SnPbS2 (C2/m, monoclinic), (010) surface plane, d_slab = 12.3 Å
functional: HISS+SOC
remark: doubtful: the cells may differ in a second way, such as a distortion that only some of them made, so their differences needn't come from the stated change
calculated VBM–CBM gap: 1.34 eV
observed: bulk SnPbS2 (Pnma): optical gap 1.05 eV

CuPt5 (C2/m, monoclinic), (100) surface plane, d_slab = 5.8 Å
functional: hybrid DFT (HSE06)
calculated VBM–CBM gap: 0.00 eV

LaSeO3F (P21/m, monoclinic), (001) surface plane, d_slab = 20.1 Å
functional: HISS
calculated VBM–CBM gap: 5.74 eV

In4Bi (C2/m), (010) surface, 4.7 Å film
functional: hybrid DFT (HSE06)
calculated VBM–CBM gap: 0.00 eV

Ta3Te4 (P63/m, hexagonal), (0001) surface plane, d_slab = 7.1 Å
functional: HISS
calculated VBM–CBM gap: 0.00 eV

Al7P4Sb2As (P1, triclinic)
functional: hybrid DFT (HSE06)
calculated VBM–CBM gap: 1.89 eV

CoPdAg2F6 (P-1, triclinic)
functional: hybrid DFT (HSE06)
calculated VBM–CBM gap: 1.82 eV

CuScBaSe3 (P21/m, monoclinic)
functional: HSEsol
calculated VBM–CBM gap: 1.27 eV

Ta4NiP (P4/mcc), (101) surface, 5.7 Å film
functional: HSEsol
calculated VBM–CBM gap: 0.00 eV

AlPd4YMg2 (R-3m, rhombohedral), (11-20) surface plane, d_slab = 9.0 Å
functional: HISS
calculated VBM–CBM gap: 0.00 eV

GaPtCa (P-6m2, hexagonal)
functional: DFT-PBEsol
calculated VBM–CBM gap: 0.00 eV

Ag7Al (I4/mmm), (100) surface, 6.1 Å film
functional: EV93
calculated VBM–CBM gap: 0.00 eV

TiIrGe (Pnma)
functional: HSE12
calculated VBM–CBM gap: 0.00 eV
observed: band gap 0 eV (a metal, no gap)

Sr2NH (R-3m), (11-20) surface, 13.2 Å film
functional: HISS
calculated VBM–CBM gap: 1.80 eV

Al3PdSr, film with its surfaces parallel to the (100) planes, around 13 Å in thickness
functional: hybrid DFT (HSE06)
calculated VBM–CBM gap: 0.00 eV

PdBaP (I41md, tetragonal), (100) surface plane, d_slab = 8.7 Å
functional: DFT (r2SCAN)
calculated VBM–CBM gap: 0.00 eV

HfGa2CdO6 (P-3m1, trigonal), (11-20) surface plane, d_slab = 6.8 Å
functional: HISS
calculated VBM–CBM gap: 4.13 eV

ordered Cs0.5Rb0.5NaCuP (Pm, monoclinic)
functional: evGW0@r2SCAN
calculated VBM–CBM gap: 1.28 eV

PtMnS2O8 (C2/m, monoclinic)
functional: hybrid DFT (HSE06)
calculated VBM–CBM gap: 3.06 eV

BiSr2RbO5 (Immm, orthorhombic), (100) surface plane, d_slab = 8.5 Å
functional: r2SCAN+D3(BJ)
calculated VBM–CBM gap: 1.57 eV

Sn3YLa4 (I4/mcm, tetragonal), (100) surface plane, d_slab = 12.4 Å
functional: hybrid DFT (HSE06)
calculated VBM–CBM gap: 0.00 eV

SnTaTi, film with its surfaces parallel to the (001) planes, about 7 Å thick, with aluminum in place of the outermost tin
functional: DFT (r2SCAN)
calculated VBM–CBM gap: 0.00 eV

HfTa4C5 (I4/m), (001) surface, 4.5 Å film
functional: hybrid DFT (HSE06)
calculated VBM–CBM gap: 0.00 eV

Ca2Pd6Sb3 (P-62m), (10-10) surface, 13.2 Å film
functional: hybrid DFT (HSE06)
calculated VBM–CBM gap: 0.00 eV

SnPt2 (I4/mmm, tetragonal), (100) surface plane, d_slab = 5.9 Å
functional: DFT-PBEsol
calculated VBM–CBM gap: 0.00 eV

SnAgYTe3 (P21/m, monoclinic)
functional: DFT-PBEsol
calculated VBM–CBM gap: 0.58 eV

Co2BaN2 (I4/mcm, tetragonal)
functional: hybrid DFT (HSE06)
calculated VBM–CBM gap: 0.00 eV

ordered Mg0.4Cd0.2Zn0.4Te (I-4m2, tetragonal), (100) surface plane, d_slab = 8.9 Å
functional: HSE03
calculated VBM–CBM gap: 2.48 eV

V5TaC6 (C2/m, monoclinic), (010) surface plane, d_slab = 8.9 Å
functional: r2SCAN+D3(BJ)
calculated VBM–CBM gap: 0.00 eV

YZrCo2 (P4/mmm), (110) surface, 9.0 Å film
functional: DFT (LDA)
calculated VBM–CBM gap: 0.00 eV

Pt2Y7Se2 (Imm2, orthorhombic), (010) surface plane, d_slab = 22.6 Å
functional: hybrid DFT (HSE06)
calculated VBM–CBM gap: 0.00 eV

NiTaTi2 (P4/mmm, tetragonal), (110) surface plane, d_slab = 8.4 Å
functional: r2SCAN+rVV10
calculated VBM–CBM gap: 0.00 eV